DFT-PBEsol predicts that the (101) ThCr2Si2-type BaFe2As2 surface (3.7 Å thick film) has an E_vac − E_F of 4.2 eV. When BaFe2As2 (122-type iron arsenide, I4/mmm) is measured, the work function is 1.8 eV ((001) face, photoemission spectroscopy).

DFT-r2SCAN gives the (100) surface plane of cobalt copper germanide CoCuGe2 (space group #31) (5.2 Å thick film) a density of states within about 0.2 eV of the Fermi energy of 0.499 states/eV per atom.

r2SCAN+rVV10 gives the tungsten titanium molybdenum selenide W2TiMoSe8 (space group #25) (remark: doubtful: it includes the strain energy of another functional's geometry) a formation energy of -0.7 eV atom⁻¹.

DFT-PBEsol predicts that the neutral V_Mo defect in WMoGe2Si2 (space group #99) (24-atom supercell, referenced to the pure elements) has an energy of formation of 3.3 eV.